According to LDA, AsC2Nb4Zn (No. 187) (+1.5% biaxial strain in the (0001) plane) has an electronic DOS in a window of about ±0.2 eV centered on the Fermi energy of 0.340 states/eV per atom.
At the rVV10 level, the titanium zirconium molybdenum selenide Ti2ZrMoSe8 (No. 12) (+3% biaxial strain in the (100) plane, other dimensions held) shows a total magnetic moment per atom of 0.17 μ_B/atom.
According to PET-OMAD-S (machine-learned potential), SnAu2SbBi2 (Cm) (at 2 GPa) (remark: doubtful) has an average volume per atom of 26.1 Å³/atom.
According to PET-OMat-S (machine-learned potential), Fe4Ir2GaSn intermetallic (No. 115) has a C44 of 100.9 GPa, a Poisson's ratio (Hill) of 0.360, an isotropic aggregate VP of 4.589 km s⁻¹, a polycrystalline transverse sound velocity of 2.148 km s⁻¹ and an elastic Debye temperature θD of 299.7 K.
According to rVV10, MgSnSeTe (P3m1) has an average volume per atom of 32.8 Å³/atom.
In the lab, AuI (P42/ncm) shows a formation enthalpy of 0 eV/atom (powder, 298.15 K, evaluated thermochemical table). According to PBEsol+D3(BJ), the gold iodide AuI (No. 63) (remark: doubtful: it relaxed to a cell whose proportions differ from the given one's by over 8%) has an E_f of -0.14 eV per atom.
According to HSE06, PtSeO4 (Cmcm) (remark: doubtful) has a hole effective mass (harmonic mean over directions) of 2.985 m_e.
According to HSE06, the cesium silver cadmium telluride CsAgCdTe2 (No. 119) has a calculated minimum direct energy gap of 1.789 eV and a median ħω of optical transitions of 5.264 eV.
At the r²SCAN level, Li2PbS2Se2Sn (No. 3) (-1.5% biaxial strain in the (001) plane) shows a calculated bandgap energy of 2.11 eV.
At the SCAN level, Ba2InPSb (No. 11) (at 2 GPa) shows an electronic DOS in a window of about ±0.2 eV centered on the Fermi energy of 0.475 states/eV per atom.
At the GGA-PBEsol level, Ga2Al5As7 (R3m) shows an average volume per atom of 22.9 Å³/atom.
At the optPBE-vdW level, the strontium copper selenide SrCu2Se4 (No. 88) (+2.4% biaxial strain in the (001) plane) shows an average volume per atom of 25.9 Å³/atom.